{"formula": "NbTa₃Co₇Cu", "sg": "#156", "xc": "MACE-MPA-0 (machine-learned potential)", "average volume per atom [A^3/atom]": 12.9}
{"formula": "Cu₂CdGeS₃Se", "sg": "#8", "xc": "DFT-r2SCAN", "θ_D from the mean sound velocity [K]": 292.8}
{"formula": "B19 TiPt", "case": "+3% uniaxial strain along [010]", "xc": "WC", "average volume per atom [A^3/atom]": 15.4, "measured": "unstrained TiPt (Pm-3m): volume 16.26 Å³/atom (diffraction)"}
{"formula": "C16H8F2N2S2", "sg": "P21/c", "xc": "r2SCAN+D3(BJ)", "theoretical lowest direct band-gap energy E_dir [eV]": 0.633}
{"formula": "InAl₇N₂P₆", "sg": "#25", "case": "+1.2% uniaxial strain along [010]", "xc": "DFT-PBEsol", "average volume per atom [A^3/atom]": 18.0}
{"formula": "BaSrIrMg", "sg": "#160", "case": "+1.2% biaxial strain in the (0001) plane", "xc": "DFT-r2SCAN", "average volume per atom [A^3/atom]": 38.0}
{"formula": "Sc₃Pd₂Cu", "sg": "#164", "xc": "DFT-HSE06", "DOS near E_F (about ±0.4 eV) [states/eV per atom]": 0.531}
{"formula": "MgPtPd₂", "sg": "#123", "xc": "MS-PBEl", "DOS near E_F (about ±0.2 eV) [states/eV per atom]": 0.972, "mean carrier speed at the Fermi energy [10⁵ m/s]": 3.867}
{"formula": "Rb₂MgIBr₃", "sg": "#71", "case": "at 6 GPa", "xc": "rSCAN", "theoretical lowest direct band-gap energy E_dir [eV]": 4.872}
{"formula": "Mo3MnSn2C2", "sg": "P3m1", "case": "on the lattice of Mo3MnGa2C2", "xc": "PBEsol+DMFT", "largest persistent d-electron local moment in the paramagnet [Bohr magnetons]": 0.851, "largest unscreened (instantaneous) d-shell local moment [Bohr magnetons]": 2.086, "mass enhancement factor": 1.513}
{"formula": "NaCaInF₆", "sg": "#143", "xc": "DFT-HSE06", "density [g/cm3]": 4.574, "average nearest-neighbour interatomic distance [Å]": 2.257, "unit cell dimension a [Å]": 5.929, "c [Å]": 3.481, "In-site bond length averaged over the 9 nearest neighbours [Å]": 2.260}
{"formula": "TaNb₂MoS₈", "sg": "#25", "case": "at 1 GPa", "xc": "r2SCAN+D3(BJ)", "DOS near E_F (about ±0.4 eV) [states/eV per atom]": 0.535}